- VPt5 [Cmmm]: DFT (r2SCAN) (remark: without LO-TO splitting) highest zone-center phonon frequency 220 cm-1
- NbRh [P4/mmm], -0.8% biaxial strain in the (100) plane: hybrid DFT (HSE06) (remark: without LO-TO splitting) highest zone-center phonon frequency 231 cm-1
- zinc-blende BP [F-43m], +1.5% shear strain between [110] and [001]: hybrid DFT (HSE06) (remark: without LO-TO splitting) highest zone-center phonon frequency 851 cm-1; vs lab value: unstrained BP (zinc blende, F-43m): highest zone-centre phonon 794 cm⁻¹ (300 K, Raman scattering)
- Bi2Se2Te [I4/mmm]: DFT (r2SCAN) (remark: without LO-TO splitting) highest zone-center phonon frequency 182 cm-1; vs lab value: Bi2Se2Te (alloy, rhombohedral tetradymite, mixed Se/Te outer layers, R-3m): highest zone-centre phonon 165 cm⁻¹ (Raman spectroscopy)
- Ga3Al2P2Sb3 [R3m], -0.5% biaxial strain in the (0001) plane: DFT (r2SCAN) (remark: without LO-TO splitting) highest zone-center phonon frequency 387 cm-1
- GeBi4Te7 [P-3m1], +1.5% shear strain between [1-100] and [0001]: GFN1-xTB (tight binding) (remark: without LO-TO splitting) highest zone-center phonon frequency 194 cm-1
- Al4P3As [I-42m], +1.2% uniaxial strain along [001]: DFT (r2SCAN) (remark: without LO-TO splitting) highest zone-center phonon frequency 433 cm-1
- ordered VGe0.25Sn0.75 [P-43m]: hybrid DFT (HSE06) (remark: not the ground state; without LO-TO splitting) highest zone-center phonon frequency 240 cm-1
- Pt4Zn3Al [I4/mmm]: DFT (PBEsol) (remark: without LO-TO splitting) highest zone-center phonon frequency 308 cm-1
- Ti2FeIr2PdAl2 [P-4m2], -1% biaxial strain in the (001) plane: SevenNet-l3i5 (machine-learned potential) (remark: without LO-TO splitting) highest zone-center phonon frequency 308 cm-1
- ZnMoN2 [P63/mmc]: SOGGA11 (remark: without LO-TO splitting) highest zone-center phonon frequency 734 cm-1
- Ag2HgSiS3Te [Cm]: hybrid DFT (HSE06) (remark: without LO-TO splitting) highest zone-center phonon frequency 504 cm-1
- Sc3In3GaN7 [R3m], +1% biaxial strain in the (0001) plane, other dimensions held: DFT (PBEsol) (remark: without LO-TO splitting) highest zone-center phonon frequency 619 cm-1
- Cs4TlCl5 [I4], +2.4% uniaxial strain along [100]: DFT (PBEsol) (remark: without LO-TO splitting) highest zone-center phonon frequency 124 cm-1
- ordered Si0.5Ge0.5 [P63mc]: DFT (PBEsol) (remark: without LO-TO splitting) highest zone-center phonon frequency 407 cm-1; vs lab value: Si0.5Ge0.5 (diamond-type random alloy, Fd-3m): highest zone-centre phonon 490 cm⁻¹ (film, 300 K, Raman scattering)
- Ga4PAs2Sb [I-4], -1% uniaxial strain along [110]: SevenNet-0 (machine-learned potential) (remark: without LO-TO splitting) highest zone-center phonon frequency 304 cm-1
- Sc4B2SbTe [P-6m2]: SevenNet-0 (machine-learned potential) (remark: without LO-TO splitting) highest zone-center phonon frequency 403 cm-1
- Sn3Pt2S8Se2 [P3m1], -1.5% uniaxial strain along [11-20]: r²SCAN+D3(BJ) (remark: without LO-TO splitting) highest zone-center phonon frequency 369 cm-1
- zircon-type hafnium(IV) silicate, +2% biaxial strain in the (110) plane, other dimensions held: SevenNet-l3i5 (machine-learned potential) (remark: without LO-TO splitting) highest zone-center phonon frequency 911 cm-1; vs lab value: unstrained HfSiO4 (I41/amd): highest zone-centre phonon 1018 cm⁻¹ (Raman spectroscopy)
- CoPt2Al4 [R-3m], +2.4% biaxial strain in the (0001) plane: DFT (PBEsol) (remark: without LO-TO splitting) highest zone-center phonon frequency 348 cm-1
- rhombohedral KNbO3 [R3m], +4.5% shear strain between [11-20] and [1-100]: r²SCAN+D3(BJ)-ATM (remark: without LO-TO splitting) highest zone-center phonon frequency 596 cm-1; vs lab value: unstrained KNbO3 (R3m): highest zone-centre phonon 600 cm⁻¹ (A1(TO) frequency)
- Cu3Ti [Fm-3m]: DFT (PBEsol) (remark: without LO-TO splitting) highest zone-center phonon frequency 274 cm-1
- BaRh2Zn [R-3m]: DFT (PBEsol) (remark: without LO-TO splitting) highest zone-center phonon frequency 232 cm-1
- Cs4Au2SbP [Amm2]: DFT (PBEsol) (remark: without LO-TO splitting) highest zone-center phonon frequency 307 cm-1